DFT results

LiBeAs in No. 129 by r2SCAN (remark: without LO-TO splitting) → top optical phonon 570 cm-1
NaAg5F6 in C2/m by r2SCAN (remark: has imaginary modes; without LO-TO splitting) → top optical phonon 293 cm-1
Ni3(AsO4)2 in Cmce by r2SCAN+U (remark: without LO-TO splitting) → top optical phonon 854 cm-1
wurtzite indium phosphide by r2SCAN+rVV10 (remark: without LO-TO splitting) → top optical phonon 337 cm-1; vs lab value: InP (zinc blende (B3), F-43m): highest zone-centre phonon 306.9 cm⁻¹ (confocal micro-Raman)
Ni2ScSbO6 in No. 146 by r2SCAN+U (remark: without LO-TO splitting) → top optical phonon 708 cm-1; vs lab value: highest zone-centre phonon 723 cm⁻¹ (polycrystal, unpolarised Raman)
double perovskite Sr2DyRuO6 by r2SCAN (remark: without LO-TO splitting) → top optical phonon 763 cm-1
Ba2SrIn2O6 in No. 139 by r2SCAN (remark: without LO-TO splitting) → top optical phonon 567 cm-1
Y2MgPdO6 in No. 14 by r2SCAN (remark: without LO-TO splitting) → top optical phonon 638 cm-1
stannous sulfate in No. 2 by r2SCAN+rVV10 (remark: without LO-TO splitting) → top optical phonon 1143 cm-1
LiUN2 in No. 141 by r2SCAN (remark: without LO-TO splitting) → top optical phonon 512 cm-1
ZnVF6 in No. 2 by r2SCAN+U (remark: without LO-TO splitting) → top optical phonon 650 cm-1
Zn2Mo3O8 in P63mc by r2SCAN+U (remark: without LO-TO splitting) → top optical phonon 848 cm-1
TaRu7 in No. 187 by r2SCAN (remark: without LO-TO splitting) → top optical phonon 229 cm-1
Mg2HgCdSe4 in No. 121 by r2SCAN+rVV10 (remark: without LO-TO splitting) → top optical phonon 283 cm-1
ThAgPO in No. 129 by r2SCAN (remark: without LO-TO splitting) → top optical phonon 447 cm-1
DyBi2O4Cl in No. 123 by r2SCAN (remark: without LO-TO splitting) → top optical phonon 552 cm-1
Sr5Zr3F22 in P21212 by r2SCAN (remark: without LO-TO splitting) → top optical phonon 553 cm-1
rhombohedral cesium lead fluoride by r2SCAN (remark: without LO-TO splitting) → top optical phonon 410 cm-1
Tl6SBr4 in No. 128 by r2SCAN+rVV10 (remark: without LO-TO splitting) → top optical phonon 187 cm-1
Y2CoGa8 in P4/mmm by r2SCAN (remark: without LO-TO splitting) → top optical phonon 250 cm-1
CaZn3O4 in Cm by r2SCAN (remark: without LO-TO splitting) → top optical phonon 548 cm-1
HgCdTe2 in No. 62 by r2SCAN+rVV10 (remark: without LO-TO splitting) → top optical phonon 182 cm-1
Sr3La4O9 in No. 146 by r2SCAN (remark: without LO-TO splitting) → top optical phonon 598 cm-1
TlCuHfS3 in No. 63 by r2SCAN (remark: without LO-TO splitting) → top optical phonon 347 cm-1
IrPTe in No. 61 by r2SCAN (remark: without LO-TO splitting) → top optical phonon 412 cm-1
Ag2In2SiS6 in No. 9 by r2SCAN (remark: without LO-TO splitting) → top optical phonon 554 cm-1
Mg3Ga2S6 in No. 146 by r2SCAN (remark: without LO-TO splitting) → top optical phonon 409 cm-1
Hg3AsSe4Br in No. 186 by r2SCAN+rVV10 (remark: without LO-TO splitting) → top optical phonon 275 cm-1
Sr2MgMoN4 in No. 59 by r2SCAN (remark: has imaginary modes; without LO-TO splitting) → top optical phonon 925 cm-1
Ag2HgGeTe2S2 in No. 42 by r2SCAN+rVV10 (remark: has imaginary modes; without LO-TO splitting) → top optical phonon 340 cm-1
Sc2AlMoO6 in R3 by r2SCAN+U (remark: without LO-TO splitting) → top optical phonon 682 cm-1
Cs2P2Se6 in No. 71 by r2SCAN+rVV10 (remark: without LO-TO splitting) → top optical phonon 509 cm-1